Simulation summary

| crystal | space group | case | functional | remark | net moment [μB/atom] | measured |
|---|---|---|---|---|---|---|
| Sc3MoCo4 | P4/mmm | - | GGA-PBEsol | - | 0.36 | - |
| CoPt3 | Pm-3m | -0.75% uniaxial strain along [110] | r²SCAN | - | 0.84 | unstrained Co0.25Pt0.75 (Pm-3m): saturation moment per atom = 0.7 μB |
| La2Ni3MnSn4 | P-4m2, #115 | - | r²SCAN | not the ground state | 0.40 | - |
| CuAl2O4 (copper aluminate) | Fd-3m, #227 | -0.5% axial strain in the [111] direction | HSE | - | 0.14 | - |
| V4Ru3Co | P4/mmm, #123 | - | optPBE-vdW | - | 0.18 | - |
| Hf2VS2Se4 | Cm, #8 | - | r2SCAN+D3(BJ) | - | 0.13 | - |
| Co4Cu3Pd | P-6m2, #187 | - | OFR2 | - | 0.90 | - |
| MnRuCl6 | C2/m, #12 | - | HSE | - | 0.87 | - |
| RbCuInF6 | P-31c, #163 | - | HLE17 | - | 0.11 | - |
| V4CdO10 | C2/m, #12 | - | PBE+U | - | 0.13 | - |
| Heusler TiCo2Al | Fm-3m | - | PBEsol+SOC | - | 0.24 | saturation moment per atom = 0.177 μB (at 4.2 or 5 K) |
| CrHgO2 | R-3m, #166 | ferromagnetic alignment | LDA (VWN) | - | 0.58 | - |
| CoAg2Al2 | R3m | spins alternating (11-20) planes | GGA-PBEsol | - | 0.00 | - |
| Tm2O2Se | P-3m1 | on the lattice of Tm2O2S | r²SCAN | - | 0.80 | - |
| VFeIrNi | Pmmm, #47 | -0.5% isotropic strain within the (001) plane | optB86b-vdW | doubtful | 0.38 | - |
| CoNi7 | Fm-3m, #225 | -1.5% isotropic strain within the (001) plane | r²SCAN | - | 0.86 | - |
| NpPd2Si2 | I4/mmm, #139 | - | HISS | - | 0.00 | - |
| La2Ni3MnSi4 | P-4m2, #115 | - | r²SCAN | - | 0.32 | - |
| Ni2FeCo | I-4m2, #119 | - | r²SCAN | - | 1.52 | - |
| Fe2Ni9Si | P4/mmm | - | mBEEF | - | 0.95 | - |
| Mn6NiBi2 | P-62m, #189 | -3% isotropic strain within the (10-10) plane | rev-vdW-DF2 | - | 0.03 | - |
| epsilon-cobalt | P4132, #213 | -3.6% biaxial strain in (001), no Poisson relaxation | GGA-PBEsol | - | 1.57 | unstrained Co (P63/mmc): saturation moment per atom = 1.72 μB (bulk) |
| EuNiSnGe2 | I4mm, #107 | lattice fixed to that of CaNiSnGe2 | PBEsol+SOC | - | 1.35 | - |
| U2NiZnSn2 | P-6m2, #187 | +3% biaxial strain in (0001), no Poisson relaxation | GGA-PBEsol | - | 0.89 | - |